Sc3Ti2Ge3 (P63/mcm, hexagonal), (11-22) slab / r2SCAN / surface energy 1.59 J/m^2
ilmenite-type NiMnO3, ion: Cu, by: interstitial, directions: 1 / HSE06 (on a learned potential's structures, which DFT didn't relax again where its forces were small, with any size correction from that potential's own relaxations, and in HSE06's lattice) / HSE06-calculated migration energy Em of Cu_i along the easiest route 2.28 eV
LaYSe3 (Cmcm) / r²SCAN+rVV10 / enthalpy of formation -2.29 eV atom⁻¹
Hf3CoPt2SnSb2 (Imm2), neutral Co vacancy / r2SCAN / ΔM_tot per vacancy 0.00 Bohr magnetons
TlSrVO5 (C2/c) / r2SCAN / crystallographic density Dx 5.95 g cm⁻³ / cohesive energy per atom 5.16 eV atom⁻¹
Co3InSnS2 (R-3m) / HSE06 / theoretical band gap Eg 0.72 eV
BaGa4O7 (P312, trigonal) / HSE06 with spin-orbit coupling where it matters, at 300 K / density of states effective mass for electrons mde with the HSE06 hybrid functional 0.32 mₑ
Ta3Ir4Al2Sb3 (P-42m, tetragonal) / a fit to the RPA's screening (on r²SCAN's bands) / reciprocal screening length 1.39 Å⁻¹
SrCu3O4 (Cmmm, orthorhombic) / HSE06 / V/N 13.5 A^3/atom
ScB2 (scandium diboride) (I41/amd, tetragonal), (211) slab / r2SCAN / surface energy 2.60 J/m^2
Pd4Ga3Sn (P21, monoclinic) / PBEsol / magnetization M 0.00 μB/atom
RbReO4 (Pbcn) / r2SCAN / magnetization M 0.00 μB/atom
InZr3N5 (Cmcm), neutral N vacancy, N-rich / r2SCAN / energy of formation 1.62 eV
Cs3ScTe3 (C2/m) / r²SCAN+rVV10 / magnetization M 0.00 μB/atom
Ti3CuAu2 (Pmma), (001) surface / learned potential, on a structure that it relaxed and DFT didn't / E_ads of OH (MLIP energy and geometry, no DFT relaxation) -1.95 eV / E_ads of CO (MLIP energy and geometry, no DFT relaxation) -1.60 eV / ΔE_ads(OH) − ΔE_ads(CO) predicted by a machine-learning force field (MLFF) on a structure relaxed by the MLFF rather than DFT -0.36 eV
MnPd15S16 (I-4) / r2SCAN / magnetization M 0.00 μB/atom
LiZnP (lithium zinc phosphide) (F-43m, cubic) / r²SCAN+rVV10 / bulk elastic modulus 72 GPa
MgHf5TiTaN10 (Cm) / r2SCAN / magnetization M 0.00 μB/atom
RbNi18Al12Te2 (P4/mmm) / r2SCAN / enthalpy of formation -0.57 eV atom⁻¹
Mn3Al2B (P4132, cubic) / r2SCAN / enthalpy of formation -0.23 eV atom⁻¹
Na2Pd2In (P-3m1, trigonal), (0001) slab / RPBE / ΔE_ads of undissociated CO2 at the RPBE level -0.77 eV
CuCd2ZnS4 (I-42m, tetragonal), (102) slab / r2SCAN / vacuum work function 5.94 eV
MgAl2O4 (P3m1), N on O's site / the study of a defect in DD-RSH-CAM (with r²SCAN's lattice and size correction) / depth of the defect donor level below the conduction band edge (DD-RSH-CAM functional) 6.24 eV / defect acceptor level above the VBM (DD-RSH-CAM) 3.38 eV / DD-RSH-CAM depth of the defect's deepest level from the nearer band edge 3.38 eV
Ti2Nb4N3Cl5F (Cm, monoclinic), (001) slab / r²SCAN+D4 / surface energy 0.10 J/m^2
NbGe2 (niobium digermanide) (Fddd, orthorhombic) / r2SCAN / enthalpy of formation -0.31 eV atom⁻¹; vs observed: NbGe2 (hexagonal, P6222): formation enthalpy = -0.301 eV/atom (298 K, derived from disproportionation temperature and thermodynamic data)
Cs2SnF4 (Pnma, orthorhombic), (001) slab / r2SCAN / ionisation potential from a semi-local functional 3.48 eV / semi-local DFT electron affinity (EA) 0.81 eV
YbNi2As2 (P4/nmm, tetragonal) / r2SCAN / rigidity modulus 41 GPa / Young's modulus 110 GPa
tetragonal Nb5Ge3 / PBEsol / magnetization M 0.00 μB/atom
ZnO (Immm) / HSE06 / V/N 13.9 A^3/atom; vs observed: ZnO (P63mc): volume = 11.90 Å³/atom (293 K, diffraction)
WCoIr2 (Cmcm), neutral Co vacancy / r2SCAN / ΔM_tot per vacancy 2.51 Bohr magnetons
CaCo2Si2 (I4/mmm, tetragonal) / r2SCAN / rigidity modulus 91 GPa / Young's modulus 217 GPa
MgGa2O4 (magnesium gallate) (Pnma, orthorhombic) / G0W0 with spin-orbit coupling / theoretical band gap Eg 5.63 eV